{"compound": "PbZnAg2Te4", "space_group": "No. 121", "system": "at p = 2 GPa", "method": "r2SCAN", "mean atomic volume [Å³/atom]": 31.6}
{"compound": "Cu2Au3La", "space_group": "No. 191", "method": "SG4", "mean atomic volume [Å³/atom]": 18.3}
{"compound": "epsilon-ZrH2", "space_group": "I4/mmm", "method": "LDA", "mean atomic volume [Å³/atom]": 8.8, "experiment": "volume 9.13 Å³/atom (diffraction)"}
{"compound": "TiAg2K2S4", "space_group": "No. 21", "method": "PET-MAD-S 1.6 (machine-learned potential)", "mean atomic volume [Å³/atom]": 25.3}
{"compound": "BiYb2Te", "space_group": "No. 166", "method": "r2SCAN", "remark": "doubtful: it relaxed to a cell whose proportions differ from the given one's by over 8%", "mean atomic volume [Å³/atom]": 31.8}
{"compound": "V2Ta3N5", "space_group": "No. 187", "method": "PBEsol", "mean atomic volume [Å³/atom]": 9.8}
{"compound": "AgCrSe4", "space_group": "No. 10", "method": "GAM", "mean atomic volume [Å³/atom]": 25.2}
{"compound": "BiAgNa2", "space_group": "No. 63", "method": "PET-OMAD-S+D3(BJ) (machine-learned potential)", "mean atomic volume [Å³/atom]": 24.6}
{"compound": "GaCdZr4", "space_group": "No. 97", "method": "r²SCAN+SOC", "mean atomic volume [Å³/atom]": 21.4}
{"compound": "Li4H2O2BrCl", "space_group": "No. 6", "method": "r2SCAN", "mean atomic volume [Å³/atom]": 12.1}
{"compound": "NaIF6", "space_group": "R-3", "method": "HSE06", "remark": "doubtful: it relaxed to a cell whose proportions differ from the given one's by over 8%", "mean atomic volume [Å³/atom]": 19.4}
{"compound": "In2Al5As4Bi3", "space_group": "R3m", "method": "HSE06", "mean atomic volume [Å³/atom]": 28.2}
{"compound": "Ag4Pt4Pd", "space_group": "No. 139", "method": "r2SCAN", "mean atomic volume [Å³/atom]": 15.9}
{"compound": "PtTe2", "space_group": "Pa-3", "method": "r2SCAN", "mean atomic volume [Å³/atom]": 24.5, "experiment": "PtTe2 (P-3m1): volume 24.43 Å³/atom (diffraction)"}
{"compound": "Ge3PbC4", "space_group": "No. 6", "method": "optB88-vdW", "mean atomic volume [Å³/atom]": 15.8}
{"compound": "AlV", "space_group": "No. 11", "method": "r2SCAN", "mean atomic volume [Å³/atom]": 14.1}
{"compound": "AlNaP2Se6", "space_group": "No. 5", "method": "PET-MAD-S 1.6+D3(BJ) (machine-learned potential)", "mean atomic volume [Å³/atom]": 24.0}
{"compound": "Pt2InF8", "space_group": "C2/m", "system": "+2% biaxial strain in the (010) plane", "method": "PBEsol", "mean atomic volume [Å³/atom]": 15.4}
{"compound": "Al3PdFe2", "space_group": "No. 164", "method": "r2SCAN", "mean atomic volume [Å³/atom]": 12.3}
{"compound": "CdZr2Mg2", "space_group": "No. 139", "method": "WC", "mean atomic volume [Å³/atom]": 21.3}
{"compound": "ordered Rb0.5Li0.5GaS2", "space_group": "No. 82", "method": "PBEsol", "mean atomic volume [Å³/atom]": 23.2}
{"compound": "Zn5MgTe6", "space_group": "No. 156", "system": "biaxial ε∥ = -1.6%, (10-10) plane", "method": "PBEsol", "mean atomic volume [Å³/atom]": 28.2}
{"compound": "TiMo5", "space_group": "P2/m", "method": "PBEsol", "mean atomic volume [Å³/atom]": 15.3}
{"compound": "B5N3PAs", "space_group": "Imm2", "system": "at 8 GPa", "method": "PBEsol", "mean atomic volume [Å³/atom]": 8.0}
{"compound": "GaIr2Y2", "space_group": "No. 71", "method": "vdW-DF3-opt1", "mean atomic volume [Å³/atom]": 19.7}
{"compound": "MoZrS4", "space_group": "No. 6", "system": "biaxial ε∥ = +1.5%, (001) plane", "method": "HSE06+D3(BJ)", "mean atomic volume [Å³/atom]": 18.9}
{"compound": "D019 GaFe3", "system": "uniaxial strain ε = +0.8% along [0001]", "method": "LDA", "mean atomic volume [Å³/atom]": 11.0, "experiment": "unstrained GaFe3 (Pm-3m): volume 12.67 Å³/atom (diffraction)"}
{"compound": "MoMgO4", "space_group": "No. 14", "method": "HISS", "mean atomic volume [Å³/atom]": 26.3, "experiment": "MoMgO4 (C2/m): volume 13.23 Å³/atom (293 K, diffraction)"}
{"compound": "Pd2LaAs2", "space_group": "No. 69", "method": "LDA", "mean atomic volume [Å³/atom]": 18.7}
{"compound": "ordered In0.8Al0.2P0.8Sb0.2", "space_group": "No. 44", "system": "uniaxial strain ε = -0.75% along [010]", "method": "PBEsol", "mean atomic volume [Å³/atom]": 25.8}
{"compound": "Zn3PbS3Te", "space_group": "No. 156", "method": "PBEsol", "mean atomic volume [Å³/atom]": 24.5}
{"compound": "GaCuPt2", "space_group": "No. 47", "method": "HISS+SOC", "mean atomic volume [Å³/atom]": 13.8}